Experiment gives unstrained Cu2HgSnS4 (I-42m) a band gap of 0.83 eV (powder, UV/Vis/NIR diffuse reflectance). Cu2HgSnS4 (I-42m) ([110] axis strained uniaxially by -1%) was studied in HSE06, where its theoretical E_gap equals 0.76 eV. Within PBEsol, GaGe2Bi (I-42d) is found to have an elastic modulus C33 of 78.29 GPa, an elastic modulus C44 of 32.66 GPa, a ν_VRH of 0.282, a speed of sound (longitudinal, polycrystalline) of 3.659 km s⁻¹, an isotropic aggregate VS of 2.017 km s⁻¹ and a θD^el of 222.3 K. AgAu2Al (Cm) (on the lattice of MgAu2Al) was studied in LDA, where its DOS within ~0.2 eV of EF equals 0.307 states/eV per atom and its average band velocity magnitude at EF equals 9.635 10⁵ m/s. Within PET-OMAD-S (machine-learned potential), InB2As3 (I-4m2) is found to have an atomic volume of 17.6 Å³/atom. Within optB88-vdW, Zr2Tl (I4/mmm) is found to have a formation energy from the elements of -0.07 eV/atom. Within WC, Sr2BiNbO6 (R-3) (on the lattice of Ba2BiNbO6) is found to have a theoretical E_gap of 2.18 eV. Within r2SCAN, Ru3As7P5 (P1) ([010] axis strained uniaxially by +3%) is found to have a longest P–neighbour distance in the first coordination sphere of 2.439 Å and a mean transverse normal strain of -0.714 %. Within r2SCAN, ScRhCd4 (F-43m) is found to have an atomic volume of 19.3 Å³/atom. Within r2SCAN, Ag2SnPbBr6 (Cm) is found to have a one-third of the trace of the high-frequency dielectric tensor of 4.012 and a static refractive index n(0) averaged over directions of 2.003. Within r2SCAN, Sc3As2 (R-3m) is found to have a volumetric mass density of 4.211 g cm⁻³, a mean nearest-neighbour distance of 2.681 Å, a cell length a of 6.274 Å, a lattice constant c of 19.76 Å and a mean first-shell distance ⟨R⟩ for the As site of 2.902 Å. Within PBEsol, CaGaN (P4/nmm) is found to have an elastic modulus C33 of 216.5 GPa, an elastic modulus C44 of 55.42 GPa, a ν_VRH of 0.238, a speed of sound (longitudinal, polycrystalline) of 5.952 km s⁻¹, an isotropic aggregate VS of 3.492 km s⁻¹ and a θD^el of 461.5 K. Within HISS, ZrTa2AlC2 (P6_3mc) is found to have a theoretical E_gap of 0.00 eV. Within PET-MAD-S 1.6 (machine-learned potential), Zn7S2Te5 (R3m) is found to have an atomic volume of 25.9 Å³/atom. BaAl2O4 (P6322) (+3.6% shear strain between [1-100] and [0001]) was studied in r2SCAN, where its static dielectric constant κ equals 11.2. Ti3NbMoSi3 (P4mm) was studied in HSE12s, where its atomic volume equals 15.2 Å³/atom. scheelite-type LaAsO4 (P = 1.5 GPa) was studied in PBEsol, where its static dielectric constant κ equals 15.2.